Computed values

VHfSiGe in Pmm2, No. 25, +2.4% biaxial strain parallel to (001); r²SCAN; near-Fermi-level density of states (DOS, window half-width ≈ 0.2 eV): 0.452 states/eV per atom
Ti<sub>2</sub>ZrSi<sub>2</sub>Ge in Cmmm, No. 65, ε_[100] = +1.5%, uniaxial; PBE; mean atomic volume: 16.4 Å3/atom
ZrMgK<sub>2</sub>O<sub>4</sub> in F-43m, No. 216; PBE (remark: doubtful); hole effective mass (harmonic mean over directions): 2.645 mₑ
Ta<sub>2</sub>Se<sub>5</sub> in Cmmm, No. 65, P = 1 GPa; WC (remark: doubtful: the average over energy may be far from the value at the Fermi level itself, and can even change the other way); near-Fermi-level density of states (DOS, window half-width ≈ 0.2 eV): 0.599 states/eV per atom
CdMgSe<sub>2</sub> in P3m1, No. 156; PET-MAD-S 1.6 (machine-learned potential) (remark: without LO-TO splitting); highest optical phonon frequency at Γ: 279 cm-1
Ga<sub>3</sub>P<sub>2</sub>As in P3m1, No. 156, ε_[0001] = +0.75%, uniaxial; LDA; mean atomic volume: 20.5 Å3/atom
ZrSiN<sub>2</sub>O in Cc, No. 9; MACE-MPA-0 (machine-learned potential) (remark: without LO-TO splitting); highest optical phonon frequency at Γ: 833 cm-1
TiTaSi in F-43m, No. 216; PBEsol; magnetization M: 0.79 Bohr magnetons per atom
Cu5Ni in P-6m2; PBE (remark: doubtful); lattice constant c: 12.60 angstrom
Al2TeSe, sheet; LDA; calculated bandgap energy: 1.58 eV
InGa2As3 in Cm, +4.5% shear strain between [100] and [010]; PBE; nearest-neighbor distance averaged over all atoms: 2.521 angstrom; min. Ga–1NN distance: 2.466 angstrom; longest Ga bond length in the first coordination shell: 2.563 angstrom
α-sodium manganese dioxide; PBEsol (remark: not the ground state); maximum site-projected spin moment: 3.593 Bohr magnetons; vs expt.: ordered moment 2.92 μB (for Mn, neutron powder diffraction)
Cu<sub>2</sub>Ni<sub>2</sub>Ir in I4/mmm, No. 139; PET-OMat-S (machine-learned potential); modulus of rigidity (Hill average): 69.85 GPa; Young's modulus E in the Hill approximation: 187.0 GPa; elastic tensor component C<sub>11</sub>: 293.3 GPa; elastic tensor component C<sub>12</sub>: 147.9 GPa; elastic tensor component C<sub>13</sub>: 166.1 GPa; elastic tensor component C<sub>33</sub>: 210.2 GPa
C54 titanium disilicide; PBE; longest Ti bond length in the first coordination shell: 2.786 angstrom
ZnGeSi2O7 in C2, #5; mBJ (remark: doubtful); hole effective mass (harmonic mean over directions): 2.696 mₑ
Sn<sub>5</sub>SSe<sub>4</sub> in Immm, No. 71; PBEsol; mean atomic volume: 25.8 Å3/atom